Simulation summary

HSE run on rutile TiO2 finished: calculated largest eigenvalue gap in the neighborhood of the Fermi level = 3.374 eV, calculated energy gap between occupied and unoccupied states = 3.374 eV; vs lab value: band gap = 3.0 eV (rutile)
DFT-LDA run on Cu3In2AlO6 in C2/m finished: calculated largest eigenvalue gap in the neighborhood of the Fermi level = 0.567 eV, calculated energy gap between occupied and unoccupied states = 0.567 eV
DFT-LDA run on fluorite CdF2 in Fm-3m, Sb substituting for Cd, 1 in 8 finished: calculated largest eigenvalue gap in the neighborhood of the Fermi level = 2.521 eV, calculated energy gap between occupied and unoccupied states = 0.000 eV; vs lab value: undoped CdF2 (cubic fluorite, Fm-3m): band gap = 8.0 eV
DFT-LDA run on monoclinic ordered Al0.5Ga0.5As in Cm, no. 8, Si_{Ga} center (site 1 of 2), Si doping level: 12.5% finished: calculated largest eigenvalue gap in the neighborhood of the Fermi level = 0.567 eV, calculated energy gap between occupied and unoccupied states = 0.000 eV
r²SCAN run on orthorhombic ordered Hf0.25Zr0.75O2 in Pmm2, no. 25, Nb_{Zr} center (site 2 of 2), substitution level 1/12 finished: calculated largest eigenvalue gap in the neighborhood of the Fermi level = 3.421 eV, calculated energy gap between occupied and unoccupied states = 0.699 eV
PBE0 run on BiSb3Se3Te3 in P1, As substituting for Sb (next to 2 Se and 4 Te), 1 in 9 finished: calculated largest eigenvalue gap in the neighborhood of the Fermi level = 1.087 eV, calculated energy gap between occupied and unoccupied states = 1.087 eV
HSE06@PBE run on trigonal ordered Mg0.5Cd0.25Zn0.25Te in P3m1, no. 156 finished: calculated largest eigenvalue gap in the neighborhood of the Fermi level = 1.827 eV, calculated energy gap between occupied and unoccupied states = 1.827 eV
GGA-PBEsol run on tetragonal SnZrBa2O6 in P4/mmm, no. 123, F_{i}^× center, 30-atom supercell finished: calculated largest eigenvalue gap in the neighborhood of the Fermi level = 1.161 eV, calculated energy gap between occupied and unoccupied states = 1.161 eV; vs lab value: undoped BaZr0.5Sn0.5O3 (alloy, Pm-3m): band gap = 4.2 eV (UV-vis diffuse reflectance at room temperature)
HSE06+D3(BJ) run on AlN, v_{N}^× center in a sheet, 32-atom supercell (remark: doubtful) finished: calculated largest eigenvalue gap in the neighborhood of the Fermi level = 3.309 eV
PBE0 run on B20 FeSi finished: calculated largest eigenvalue gap in the neighborhood of the Fermi level = 2.284 eV, calculated energy gap between occupied and unoccupied states = 2.284 eV; vs lab value: band gap = 0.06 eV (B20, approximate value)
HSE run on trigonal ordered InTe0.5Se0.25S0.25 in P3m1, no. 156 (remark: doubtful: the step to a band edge, which was taken from another method's bands, may not hold here) finished: calculated largest eigenvalue gap in the neighborhood of the Fermi level = 0.598 eV, calculated energy gap between occupied and unoccupied states = 0.598 eV
DFT-LDA run on rhombohedral ordered Ge0.125Si0.875 in R3m, no. 160, Li_{i}^× center, biaxial ε∥ = +1% in (0001) ({111} in cubic indices), 32 atoms/cell finished: calculated largest eigenvalue gap in the neighborhood of the Fermi level = 0.337 eV, calculated energy gap between occupied and unoccupied states = 0.000 eV
HSE06@PBE run on NaI in Fm-3m, neutral I vacancy, 32-atom cell finished: calculated largest eigenvalue gap in the neighborhood of the Fermi level = 3.209 eV, calculated energy gap between occupied and unoccupied states = 0.462 eV, net spin magnetic moment per cell = 1 μB, maximum atom-resolved spin moment = 0.011 μB; vs lab value: undoped NaI (Fm-3m): band gap = 5.8 eV
r²SCAN run on hexagonal ordered W0.75Mo0.25S2 in P-6m2, no. 187 finished: calculated largest eigenvalue gap in the neighborhood of the Fermi level = 0.940 eV, calculated energy gap between occupied and unoccupied states = 0.940 eV; vs lab value: W0.75Mo0.25S2 (alloy, P63/mmc): band gap = 2.27 eV (1 layer, 300 K, scanning tunnelling spectroscopy)
BLYP run on In3Ga2AlN6 in Cm, neutral Ga-on-In antisite (site 1 of 3), 36-atom cell finished: calculated largest eigenvalue gap in the neighborhood of the Fermi level = 0.882 eV, calculated energy gap between occupied and unoccupied states = 0.882 eV
HSE run on zinc blende Si0.5Ge0.5, Bi_{Ge} center, substitution level 1/16 finished: calculated largest eigenvalue gap in the neighborhood of the Fermi level = 0.765 eV, calculated energy gap between occupied and unoccupied states = 0.000 eV; vs lab value: Si0.5Ge0.5 (alloy, amorphous): optical gap = 1.43 eV (film, hydrogenated a-Si,Ge:H, about 50 at.% Ge, magnetron sputtered, Tauc plot)
HSE06@PBE run on rhombohedral InYN2 in R-3m, no. 166, O_{i}^× center, 28-atom supercell finished: calculated largest eigenvalue gap in the neighborhood of the Fermi level = 2.861 eV, calculated energy gap between occupied and unoccupied states = 2.861 eV
PBEsol+D3 run on monoclinic Al4SiO8 in C2/m, no. 12 finished: calculated largest eigenvalue gap in the neighborhood of the Fermi level = 4.583 eV, calculated energy gap between occupied and unoccupied states = 4.583 eV; vs lab value: Al4SiO8 (mullite, Pbam): band gap = 7.7 eV (single crystal, electron energy loss)
WC run on hexagonal Ga2InN3 in P63mc, no. 186 finished: calculated largest eigenvalue gap in the neighborhood of the Fermi level = 0.615 eV, calculated energy gap between occupied and unoccupied states = 0.615 eV
HSE06+D3(BJ) run on tetragonal SnF4 in I4/mmm, no. 139, O_{F} center (1-fold site), biaxial ε∥ = +0.8% on (001), 5% O (remark: doubtful) finished: calculated largest eigenvalue gap in the neighborhood of the Fermi level = 3.188 eV
PBE0@PBE run on monoclinic ordered MoSeTe0.25S0.75 in Cm, no. 8 finished: calculated largest eigenvalue gap in the neighborhood of the Fermi level = 1.738 eV, calculated energy gap between occupied and unoccupied states = 1.738 eV
HSE06@PBE run on monoclinic CsHSO4 in P21/c, no. 14, N_{O} center (site 3 of 4), substitution level 1/16 finished: calculated largest eigenvalue gap in the neighborhood of the Fermi level = 4.176 eV, calculated energy gap between occupied and unoccupied states = 2.933 eV, net spin magnetic moment per cell = 1 μB, maximum atom-resolved spin moment = 0.276 μB
HSE run on rhombohedral ordered Al1.5Ga0.5O3 in R3, no. 146 finished: calculated largest eigenvalue gap in the neighborhood of the Fermi level = 6.727 eV, calculated energy gap between occupied and unoccupied states = 6.727 eV; vs lab value: Al1.5Ga0.5O3 (alloy, R-3c): band gap = 7.88 eV (film, XPS energy-loss onset)
PBE+D3(BJ) run on rhombohedral GeSi2N4 in R3m, no. 160, S_{N} center (site 4 of 4), substitution level 1/16 finished: calculated largest eigenvalue gap in the neighborhood of the Fermi level = 0.864 eV, calculated energy gap between occupied and unoccupied states = 0.000 eV
HSE run on ZnGeN2 in R-3m finished: calculated largest eigenvalue gap in the neighborhood of the Fermi level = 2.054 eV, calculated energy gap between occupied and unoccupied states = 2.054 eV; vs lab value: ZnGeN2 (Pna21): band gap = 3.2 eV
GGA-PBE run on rhombohedral ScKSTe in R3m, no. 160, v_{K}^× center, 28-atom supercell finished: calculated largest eigenvalue gap in the neighborhood of the Fermi level = 0.799 eV, calculated energy gap between occupied and unoccupied states = 0.000 eV
PBEsol+U run on HfZr2TiO8 in Cmm2, neutral O vacancy (site 4 of 4), 24-atom cell finished: calculated largest eigenvalue gap in the neighborhood of the Fermi level = 2.123 eV, calculated energy gap between occupied and unoccupied states = 0.567 eV
GGA-PBE run on hexagonal Li3As in P6/mmm, no. 191, v_{Li}^× center (6-fold site), 32-atom supercell (remark: doubtful: the moment doesn't fit the electron count, so bands are partly filled on this k-mesh) finished: calculated largest eigenvalue gap in the neighborhood of the Fermi level = 0.887 eV, calculated energy gap between occupied and unoccupied states = 0.000 eV
HSE run on trigonal SnHfS4 in P-3m1, no. 164, Sb_{Hf} center, Sb doping level: 11.1% finished: calculated largest eigenvalue gap in the neighborhood of the Fermi level = 0.683 eV, calculated energy gap between occupied and unoccupied states = 0.000 eV, net spin magnetic moment per cell = 0.989 μB, maximum atom-resolved spin moment = 0.152 μB
mBJ run on Ge3Si3N8 in R-3m finished: calculated largest eigenvalue gap in the neighborhood of the Fermi level = 3.043 eV, calculated energy gap between occupied and unoccupied states = 3.043 eV
r2SCAN+rVV10 run on orthorhombic TiSi2O6 in C222, no. 21 finished: calculated largest eigenvalue gap in the neighborhood of the Fermi level = 4.737 eV, calculated energy gap between occupied and unoccupied states = 4.737 eV
GGA-PBEsol run on monoclinic ordered Mg0.5Zn0.5O in Cm, no. 8, v_{O}^× center (next to 1 Mg and 3 Zn), biaxially strained by +3% in the (11-20) plane, cell of 32 atoms finished: calculated largest eigenvalue gap in the neighborhood of the Fermi level = 1.992 eV, calculated energy gap between occupied and unoccupied states = 1.992 eV; vs lab value: Mg0.5Zn0.5O (alloy): band gap = 4.5 eV (film, metastable solid solution)